Simulation summary

Compound & Space group & Case & observed & Functional & Remark & Atomic volume [Å^3/atom] \\
\hline
t-zirconia & - & (001) in-plane biaxial strain of +1% & unstrained ZrO2 (P42/nmc): volume = 11.16 Å³/atom (diffraction) & PET-OMat-S (machine-learned potential) & - & 11.7 \\
wurtzite InP & P63mc & - & InP (F-43m): volume = 25.27 Å³/atom (diffraction) & DFT (PBEsol) & - & 25.4 \\
VTaNb2C4 & I-4m2 & - & - & DFT (PBEsol) & - & 10.5 \\
B2 WMo & Pm-3m & - & - & DFT (PBEsol) & - & 15.5 \\
HfIr3 & Pm-3m & +1.2% biaxial strain in the (001) plane & unstrained HfIr3 (Pm-3m): volume = 15.13 Å³/atom (diffraction) & PET-OMAD-S (machine-learned potential) & - & 15.3 \\
alpha-lithium oxide & - & - & volume = 8.18 Å³/atom (diffraction) & PET-OMAD-S (machine-learned potential) & - & 8.0 \\
NbTi$_3$N$_4$ & P4/mmm & - & - & r2SCAN meta-GGA & - & 9.8 \\
antifluorite lithium telluride & Fm$\bar{3}$m & +2.4% strain applied along the [111] axis & unstrained Li2Te (Fm-3m): volume = 22.93 Å³/atom (diffraction) & PET-MAD-S 1.6 (machine-learned potential) & - & 23.2 \\
B$_2$AsBi & P$\bar{4}$m2 & - & - & DFT (PBEsol) & - & 16.6 \\
InGaAlP$_3$ & P3m1 & +0.8% strain applied along the [0001] axis & - & r2SCAN+D3(BJ) & - & 22.0 \\
zinc-blende boron nitride & - & +3.6% strain applied along the [001] axis & unstrained BN (F-43m): volume = 5.91 Å³/atom (diffraction) & r2SCAN meta-GGA & - & 6.0 \\
beta-cristobalite SiO2 & I-42d & - & SiO2 (P3121): volume = 12.58 Å³/atom (diffraction) & DFT-LDA & - & 14.7 \\
trigonal Ta2WCN2 & P3m1, no. 156 & - & - & DFT (PBE) & - & 10.9 \\
zircon-type yttrium phosphate & - & - & volume = 11.94 Å³/atom (diffraction) & DFT (PBEsol) & - & 11.9 \\
HfSiC2 & P-4m2 & - & - & DFT (PBE) & - & 13.2 \\
B2 MgAg & Pm$\bar{3}$m & (110) in-plane biaxial strain of +0.8% & unstrained MgAg (Pm-3m): volume = 16.85 Å³/atom (diffraction) & optB88-vdW & - & 18.5 \\
Lu3InC & Pm-3m & - & - & DFT (PBEsol) & - & 21.0 \\
rutile MgF2 & P42/mnm & at 2 GPa & MgF2 (P42/mnm) at ambient pressure: volume = 10.73 Å³/atom (diffraction) & PET-OMat-S (machine-learned potential) & - & 11.1 \\
Cs3Br2Cl & P-3m1 & - & - & PET-OMAD-S (machine-learned potential) & - & 36.6 \\
zinc-blende AlP & F-43m & at 4 GPa & - & PET-MAD-S 1.6 (machine-learned potential) & - & 19.6 \\
InAlN2 & R3m & - & - & PET-MAD-S 1.6 (machine-learned potential) & - & 12.9 \\
NaAsCO & R3m & - & - & r2SCAN meta-GGA & doubtful & 29.0 \\
wurtzite AlN & P63mc & - & volume = 10.43 Å³/atom (diffraction) & MEAM (force field) & - & 10.4 \\
cubic CoSe2 & Pa-3 & - & volume = 16.76 Å³/atom (diffraction) & DFT (PBEsol) & - & 15.7 \\